Computed values

compound	space group	measured	theory	atomic volume [Å³/atom]
CsCdAuS2 (cesium cadmium gold sulfide)	Cmme	volume = 27.93 Å³/atom (diffraction)	GGA-PBEsol	27.5